We ran r2SCAN0 on C15 PrPt2 and found that its cell volume per atom is 19.4 Å^3/atom. In experiments on it, the volume is 19.09 Å³/atom (diffraction).
When MoF5 (C2/m) is calculated with vdW-DF2, the cell volume per atom is 14.9 Å^3/atom. Experiment gives MoF5 (C2/m) a volume of 14.65 Å³/atom (diffraction).
We ran DFT (PBEsol) on IrSn2 (Fm-3m) and found that its cell volume per atom is 21.3 Å^3/atom. In the lab, IrSn2 (Fm-3m) shows a volume of 21.22 Å³/atom (diffraction).
We ran DFT (PBE) on bismuthinite (Bi2S3) (Pnma) and found that its cell volume per atom is 26.7 Å^3/atom. Experimentally, it has a volume of 25.35 Å³/atom (diffraction).
When inverse spinel CuFe2O4 (Imma) is calculated with RPBE, the cell volume per atom is 11.1 Å^3/atom.
We ran rev-vdW-DF2 on Zn2In2S5 (R3m) and found that its cell volume per atom is 22.2 Å^3/atom. In the lab, it shows a volume of 22.00 Å³/atom (diffraction).
When antifluorite K2O is calculated with DFT (PBEsol), the cell volume per atom is 21.2 Å^3/atom. Experimentally, K2O (Fm-3m) has a volume of 22.22 Å³/atom (diffraction).
When PbCl2-type SnCl2 is calculated with revPBE+D3, the cell volume per atom is 25.8 Å^3/atom. Experiment gives SnCl2 (Pnma) a volume of 26.49 Å³/atom (diffraction).
We ran r2SCAN+D3 on NaH (Fm-3m) and found that its cell volume per atom is 13.3 Å^3/atom. In the lab, it shows a volume of 14.53 Å³/atom (diffraction).
When BaZnOS (Cmcm) is calculated with HSE06+D3, the cell volume per atom is 18.7 Å^3/atom. In the lab, it shows a volume of 19.47 Å³/atom (240 K, diffraction).
We ran vdW-DF-cx on δ-NaAsSe2 and found that its cell volume per atom is 25.9 Å^3/atom. Experiment gives it a volume of 26.13 Å³/atom (diffraction).
When CaTaO2N (Pmc21) is calculated with MS2, the cell volume per atom is 12.2 Å^3/atom.
We ran PBE0 on Pt2B (P63/mmc) and found that its cell volume per atom is 12.7 Å^3/atom.
When BIBO (BiB3O6) is calculated with optB86b-vdW, the cell volume per atom is 11.1 Å^3/atom. Experimentally, it has a volume of 11.13 Å³/atom (diffraction).
We ran HSEsol on zircon-type EuVO4 and found that its cell volume per atom is 13.5 Å^3/atom.
When L21 Ni2HfAl is calculated with optB86b-vdW, the cell volume per atom is 13.8 Å^3/atom.